DFT results

1. Ta3Nb3V2N8 (P3m1), -2.4% biaxial strain in the (0001) plane: LAK density of states within about 0.4 eV of the Fermi energy 0.069 states/eV per atom
2. WTa3O8 (Cm), at 6 GPa: r2SCAN density of states within about 0.4 eV of the Fermi energy 0.220 states/eV per atom
3. CoSi2 (Cmce): AM05 density of states within about 0.4 eV of the Fermi energy 0.292 states/eV per atom
4. W3Mo2Si10 (C2/m): PBEsol density of states within about 0.4 eV of the Fermi energy 0.124 states/eV per atom
5. WMoN2 (Cc), -1% biaxial strain in the (001) plane: r2SCAN density of states within about 0.4 eV of the Fermi energy 0.336 states/eV per atom, strain energy 3.573 meV/atom, average in-plane stress (tensile positive) -5.361 GPa
6. TiTaNbCo9 (P4mm), +2% biaxial strain in the (001) plane, other dimensions held: PBE density of states within about 0.4 eV of the Fermi energy 1.269 states/eV per atom, strain energy 14.10 meV/atom, average in-plane stress (tensile positive) 9.463 GPa
7. Al2B4N3As3 (P3m1): PBE+rVV10L density of states within about 0.4 eV of the Fermi energy 0.285 states/eV per atom
8. fcc cobalt metal, alternating spin-up and spin-down (111) planes: PBE density of states within about 0.4 eV of the Fermi energy 2.119 states/eV per atom, maximum site-projected spin moment 0.000 μB; vs measured: Co (cubic close-packed (fcc), nanocrystalline, Fm-3m): ordered moment = 1.8 μB (film, 21.6 nm, for Co, 300 K, SQUID magnetometry)
9. Ti12In2TlSn (P-6m2): PBE (remark: doubtful: the average over energy may be far from the value at the Fermi level itself, and can even change the other way) density of states within about 0.4 eV of the Fermi energy 1.183 states/eV per atom
10. HfMoN2 (P3m1): SCAN density of states within about 0.4 eV of the Fermi energy 0.379 states/eV per atom
11. NbMo3S8 (Imm2): PBE+D3(BJ) (remark: doubtful) density of states within about 0.4 eV of the Fermi energy 0.240 states/eV per atom
12. spinel cobalt(II,III) sulfide: WC density of states within about 0.4 eV of the Fermi energy 0.610 states/eV per atom
13. Fe2AsBr (P-6m2), NM calculation: PBEsol density of states within about 0.4 eV of the Fermi energy 1.545 states/eV per atom, energy relative to the ferromagnetically initialized state 259.8 meV per Fe atom
14. geversite (platinum diantimonide): WC density of states within about 0.4 eV of the Fermi energy 0.162 states/eV per atom
15. Ba3Fe2O5Se (P4/mmm), constrained to the Ba3Fe2O5Te lattice: r2SCAN+rVV10 density of states within about 0.4 eV of the Fermi energy 0.237 states/eV per atom, spin polarisation of the electronic states near the Fermi level -48.89 %, maximum site-projected spin moment 3.912 μB
16. Ta3Si (P42/n), uniaxial [001] strain of +1.6%: r2SCAN density of states within about 0.4 eV of the Fermi energy 0.527 states/eV per atom, strain energy 3.135 meV/atom, uniaxial stress (tension positive) 3.789 GPa
17. AuSb2GaTe5 (P-3m1), ordering with P-3m1 symmetry, 0% of pairs unlike: LDA density of states within about 0.4 eV of the Fermi energy 0.485 states/eV per atom
18. NbW2MoS8 (Pmm2): GFN1-xTB (tight binding) density of states within about 0.4 eV of the Fermi energy 0.329 states/eV per atom, G_Hill 27.06 GPa, Hill-averaged Young's modulus 70.17 GPa, Poisson's ratio (Voigt–Reuss–Hill average) 0.297
19. Sn2Cu5Te7 (C2), uniaxial [001] strain of -3%: LDA density of states within about 0.4 eV of the Fermi energy 0.272 states/eV per atom
20. Mg3Cu2O4Cl2 (I4/mmm), at 6 GPa: r2SCAN density of states within about 0.4 eV of the Fermi energy 0.140 states/eV per atom
21. In2AlN2As (Pm), constrained to the In2AlN2P lattice: PBE density of states within about 0.4 eV of the Fermi energy 0.093 states/eV per atom
22. Hf2Zr3TaN6 (P3m1), biaxially strained by -4.5% in the (0001) plane: PBE density of states within about 0.4 eV of the Fermi energy 0.327 states/eV per atom, strain energy 93.92 meV/atom, average in-plane stress (tensile positive) -30.29 GPa
23. Ti3Co3SiGe2 (P-62m), ordering with P-62m symmetry, 67% of pairs unlike: PBE density of states within about 0.4 eV of the Fermi energy 0.811 states/eV per atom, spin polarisation of the electronic states near the Fermi level 4.98 %, maximum site-projected spin moment 0.255 μB, energy relative to the ordered P-6 structure -14.90 meV/atom
24. TaNbW2Se8 (Cmmm): LDA density of states within about 0.4 eV of the Fermi energy 0.493 states/eV per atom